Computed values

Task: estimate the PBEsol result for Al₂GaScO₆ (space group #146) (R3 ordering, 50% unlike pairs).
Answer: hole effective mass mh* harmonically averaged over directions 2.198 m0 and configurational energy relative to the ordered R3 structure containing 100% unlike pairs 7.469 meV/atom

Task: estimate the PBEsol result for thortveitite-type indium germanate (at 5 gigapascals).
Answer: lattice parameter along the a axis 6.615 angstrom, unit-cell edge length b 8.697 angstrom, length of lattice vector c 4.907 angstrom, density 5.845 g cm⁻³, avg. NN distance rNN 1.810 angstrom and shortest center-to-vertex distance in the Ge coordination polyhedron 1.726 angstrom
Measurements on In2Ge2O7 (C2/m) find a = 6.647, b = 8.773, c = 4.918 Å (300 K, X-ray diffraction, on the paper's own axes).

Q: What does PBE give for LaNbO4 (space group I41/a) (+1% biaxial strain in the (001) plane)?
A: The lattice parameter along the a axis is 5.487 angstrom, the length of lattice vector c is 11.64 angstrom, the density is 5.609 g cm⁻³, the avg. NN distance rNN is 1.985 angstrom, the shortest center-to-vertex distance in the Nb coordination polyhedron is 1.878 angstrom and the maximum distance from Nb to its first-shell neighbors is 1.878 angstrom.
In the lab, unstrained LaNbO4 (monoclinic, C2/c) shows a density of 5.906 g/cm³ (powder, X-ray density, XRD unit cell).

Q: What does MACE-MPA-0+D3(BJ) (machine-learned potential) give for B₃P₂As (space group #119) (uniaxial [100] strain of -1%)?
A: The wavenumber of the lowest-lying optical phonon at the Brillouin zone centre (negative if imaginary) is 191.5 1/cm.

Task: estimate the PBE result for ZrInCN (space group #123).
Answer: density of states within about 0.2 eV of the Fermi energy 0.211 states/eV per atom and average Fermi velocity 7.313 10⁵ m/s

Q: What does HSE06 give for a nanosheet of SnSSe?
A: The calculated direct band gap is 2.109 eV.

Task: estimate the rVV10 result for anatase hafnium oxide.
Answer: B0 183 GPa
When HfO2 (PbCl2 type, Pnma) is measured, the bulk modulus is 340 GPa.

Q: What does PBEsol give for VO2 (space group Pnnm) (on the lattice of MnO2)?
A: The avg. NN distance rNN is 1.856 angstrom and the mean V-site bond distance (CN = 6) is 1.874 angstrom.

Task: estimate the PBEsol result for K₂MnF₄ (potassium tetrafluoromanganate(II)) (space group #139).
Answer: formation energy per atom -2.60 eV/atom

Task: estimate the PBE result for colquiriite-type LiSAF.
Answer: density 3.283 g cm⁻³, avg. NN distance rNN 1.927 angstrom, lattice parameter along the a axis 5.153 angstrom, length of lattice vector c 10.36 angstrom and mean Sr-site bond distance (CN = 6) 2.458 angstrom
In experiments on it, the density is 3.45 g/cm³ (trigonal, 300 K) and a = 5.084, c = 10.21 Å (LiCaAlF6 type).

Q: What does PBE give for W₄Se₃Te₅ (space group #156) (under biaxial strain of -0.8% in the (0001) plane)?
A: The effective mass of electrons is 0.47 m0.

Q: What does PET-MAD-S 1.6 (machine-learned potential) give for ZnGeTe₂ (space group #166)?
A: The mean atomic volume is 25.0 Å^3/atom.

Task: estimate the GW (G₀W₀@PBE) result for cassiterite (tin dioxide).
Answer: calculated Eg 1.85 eV
Experimentally, it has a band gap of 3.8 eV (rutile, powder, UV-vis-NIR diffuse reflectance).

Task: estimate the PBEsol result for Al₂Sc₃N₅ (space group #166) (under biaxial strain of +2.4% in the (0001) plane).
Answer: lattice strain Δd/d0 of the (0001) planes -0.940 %

Q: What does PET-MAD-S 1.6 (machine-learned potential) give for Al₆Cu₃Pt (space group #6)?
A: The Voigt–Reuss–Hill shear modulus is 73.89 GPa and the polycrystalline Young's modulus (Hill) is 184.1 GPa.

Task: estimate the r2SCAN result for Al₂Ga₃InN₆ (space group #6).
Answer: effective mass of electrons 0.20 m0